[HSE] YInSb2O8 (space group P2/c): volume = 12.5 A^3/atom
[r²SCAN] Zn₂AsO₄H (space group P1): volume = 14.9 A^3/atom
[r²SCAN] BaSnF6 (space group R-3): volume = 14.6 A^3/atom
[r2SCAN+rVV10] Ba2(O2)F2 (space group C2/m): volume = 17.7 A^3/atom
[r²SCAN] LiCaFeN2 (space group C2/m): volume = 13.7 A^3/atom
[r²SCAN] RbTa2S4 (space group Pmm2): volume = 23.4 A^3/atom
[r²SCAN] rock-salt LaAs (space group Fm-3m): volume = 29.8 A^3/atom [observed: volume = 29.09 Å³/atom (diffraction)]
[r²SCAN] Ir₂NaO₆ (space group P-31m): volume = 13.0 A^3/atom
[r²SCAN] AlPtTi (space group P6₃/mmc): volume = 15.3 A^3/atom
[r²SCAN] Na3MgIn4 (space group P4/mmm): volume = 25.3 A^3/atom
[r²SCAN] BiTe2 (space group P-3m1): volume = 33.9 A^3/atom
[r²SCAN] MoBi₆O₁₂ (space group R-3): volume = 15.4 A^3/atom
[r²SCAN] Li2TlSb (space group Fm-3m): volume = 21.9 A^3/atom
[r2SCAN+rVV10] ScBaHO₂ (space group P4/mmm): volume = 13.8 A^3/atom
[r2SCAN+rVV10] Pb₂Ba (space group P-3m1): volume = 37.1 A^3/atom
[r²SCAN] Ga₈Yb₃ (space group Immm): volume = 20.2 A^3/atom
[r²SCAN] TiBaO₃ (space group Pnma): volume = 13.0 A^3/atom [observed: TiBaO3 (R3m): volume = 12.83 Å³/atom (diffraction)]
[r2SCAN+rVV10] Cd7In2Te10 (space group C2): volume = 34.9 A^3/atom
[r²SCAN] AlLa₂ (space group I4/mcm): volume = 29.9 A^3/atom
[r²SCAN] BaPbLaF7 (space group Imm2): volume = 16.0 A^3/atom
[r²SCAN] Pb₃Li₁₃ (space group R-3m): volume = 18.7 A^3/atom
[r²SCAN] Zn₅Au (space group P-62m): volume = 14.5 A^3/atom
[r²SCAN] Tl₂PdNa (space group Fm-3m): volume = 21.3 A^3/atom
[r²SCAN] CuThNSe (space group P4/nmm): volume = 18.1 A^3/atom